Computed values

Within GGA-PBEsol, LaYAl₂O₆ (No. 44) is found to have a formation energy per atom of -3.4 eV/atom. Within GGA-PBE, CoCu₄ (No. 2) is found to have a density of states N(E) averaged over approximately EF ± 0.4 eV of 0.764 states/eV per atom and a maximum spin magnetic moment on a single atom of 1.423 μB. Within GGA-PBE, TiTaCSi (R3m) (at 6 GPa) is found to have an atomic volume of 13 Å³/atom. Within GGA-PBE, CoMn₃Te₄ (No. 164) (remark: not the ground state) is found to have an atomic volume of 21 Å³/atom. Within rSCAN, Cr₂F₅ (No. 15) is found to have a maximum spin magnetic moment on a single atom of 2.919 μB. In experiments on it, the ordered moment is 3.59 μB (for Cr, the larger of two sites', assigned to Cr²⁺, at 2 K, by neutron diffraction, on a powder). NaBiTi₂O₆ (No. 99) was studied in r²SCAN (remark: doubtful), where its electron effective mass equals 0.85 mₑ. alpha-TiNBr (-1.5% uniaxial deformation along [001]) was studied in MACE-MPA-0+D3(BJ) (machine-learned potential), where its strain energy per atom equals 0.559 meV/atom and its uniaxial stress (tension positive) equals -0.686 GPa. GeSi₆C₇ (No. 160) (under an applied pressure of 1.5 GPa) was studied in rev-vdW-DF2, where its relative change in volume ΔV/V0 equals -1.466 %.